Simulation summary

Q: What does DFT-r2SCAN give for rhombohedral CaB₂SnO₆ [R3̄]?
A: The volume is 11 Å³/atom.
Experiment gives CaB2SnO6 (R-3) a volume of 10.96 Å³/atom (diffraction).

Task: estimate the DFT-PBE result for 1H-CaAlSi [P-6m2] (+1.5% biaxial strain in the (0001) plane).
Answer: lowest optical phonon at the zone centre (negative if imaginary) 109.4 cm⁻¹

Q: What does EDIP (force field) give for 3C-SiC [F-43m] (-1.2% uniaxial strain along [001])?
A: The volume is 10 Å³/atom.
In the lab, unstrained SiC (F-43m) shows a volume of 10.35 Å³/atom (diffraction).

Q: What does GLLB-SC give for orthorhombic ordered Ga₀.₅Al₀.₅As [Pmn2₁]?
A: The calculated smallest direct gap is 1.835 eV.